In2PAs [P4/mmm] by GFN1-xTB (tight binding) → shear modulus (Hill average) 40.56 GPa, Young's modulus (Hill average) 107.0 GPa, elastic constant C11 155.9 GPa, elastic constant C12 127.2 GPa, elastic constant C13 6.89 GPa, elastic constant C33 290.7 GPa
Os-Rh compound Os₄Rh₅ [I4/mmm] by HSE06 → density of states within about 0.2 eV of the Fermi level 0.608 states/eV per atom
Rh-Ag-In compound Rh₃Ag₂In [P4/mmm] by PBEsol → lowest optical phonon at the zone centre (negative if imaginary) 102.9 cm⁻¹
cobalt aluminum germanide CoAl₆Ge₂ [P-6], -4.5% [11-20] uniaxial strain, lateral dimensions fixed by r2SCAN → density of states within about 0.2 eV of the Fermi level 0.302 states/eV per atom, energy relative to the unstrained cell 15.43 meV/atom, uniaxial stress, positive in tension -6.900 GPa
Lu-Co-In compound LuCo₂In [Pmma] by PET-OMat-S (machine-learned potential) → shear modulus (Hill average) 44.59 GPa, Young's modulus (Hill average) 115.5 GPa, Poisson's ratio (Hill average) 0.295, longitudinal speed of sound in a polycrystal 3.952 km/s, transverse speed of sound in a polycrystal 2.132 km/s, elastic Debye temperature 274.2 K
PbH₃F₂NOS [P-1], pressure: 0.5 GPa by HSE06+D3 → density 3.967 g/cm³, mean distance to the nearest neighbour 1.593 Å, mean distance from the Pb site to its 3 nearest neighbours 1.730 Å
potassium indium bismuth hydride KInBiH [P3m1] by LDA → formation energy -0.31 eV per atom
C₅H₅Cl₃Ti [P2₁/m], pressure: 1.5 GPa by HSE06+D3 → lattice constant a 6.316 Å, lattice constant b 10.14 Å, lattice constant c 6.395 Å, density 1.992 g/cm³, mean distance to the nearest neighbour 1.403 Å [expt.: C5H5Cl3Ti (P21/m): a = 6.589, b = 10.395, c = 6.69 Å (296 K, X-ray diffraction, on the paper's own axes)]
magnesium cadmium zinc sulfide MgCdZn₄S₆ [Cm] by PBEsol → hole mass (harmonic mean over directions) 0.465 m_e
Pd-Ag-Sn compound PdAgSn [P4mm], pressure: 4 GPa by PBEsol → density of states within about 0.2 eV of the Fermi level 0.288 states/eV per atom
La₄AsS₇ [P-4m2] by SevenNet-0 (machine-learned potential) (remark: without LO-TO splitting) → highest zone-center phonon frequency 252 cm⁻¹
K₂MnGeF₆ [R-3], (0001) in-plane biaxial strain of +2% by r2SCAN → net magnetic moment 0.50 μB per atom
NbCrMo2C2N2 [P-3m1], +1.5% uniaxial strain along [11-20] by PBEsol → volume 9.9 Å³ per atom
SrAl2O4 [P21], -1.5% biaxial strain in the (010) plane, other dimensions held by PBEsol → onset of strong absorption (10 per μm) 5.753 eV, reflectance at 589 nm 7.805 %, refractive index at 589 nm 1.775, extinction coefficient at 589 nm 0.000, refractive index at 193 nm 2.184, extinction coefficient at 193 nm 0.242 [expt.: unstrained SrAl2O4 (P21): refractive index = 1.663 (at 589 nm, greatest principal value)]
pyrite-type MgTe2 [Pa-3] by PBEsol+SOC → mean electron effective mass 0.40 electron masses
C₂N₂S₂Se [Pnma], pressure: 0.5 GPa by rVV10 → mean electron effective mass 0.73 electron masses
nickel cobalt ruthenium silicide Ni₂Co₃RuSi₄ [P2/m] by SevenNet-0 (machine-learned potential) → volume 12.1 Å³ per atom
lutetium iron silicide LuFeSi [P4/nmm] by PET-OMat-S (machine-learned potential) → volume 16.8 Å³ per atom
TlHgNO₃Cl₂ [P6₃/mmc] by HSE06 → computed band gap 4.56 eV
Sc-Ti-Pd compound ScTiPd₆ [P4/mmm] by HSEsol → computed band gap 0.00 eV
Sb2S3 [R-3c] by PBEsol (remark: doubtful: the cell is unstable against strain in DFT) → elastic constant C11 18.18 GPa, elastic constant C12 46.29 GPa, elastic constant C13 28.19 GPa, elastic constant C33 38.64 GPa, elastic constant C44 3.46 GPa
iron titanium arsenide FeTiAs [P-62m] by PBEsol → density 7.021 g/cm³, mean distance to the nearest neighbour 2.512 Å, lattice constant a 6.829 Å, lattice constant c 3.138 Å, mean distance from the Ti site to its 12 nearest neighbours 2.753 Å
indium copper aluminum oxide InCuAl₂O₄ [P-6m2], -0.75% uniaxial deformation along [11-20] by r2SCAN → lowest optical phonon at the zone centre (negative if imaginary) 60.58 cm⁻¹
WPt3 [R-3m] by EAM (force field) → volume 15.5 Å³ per atom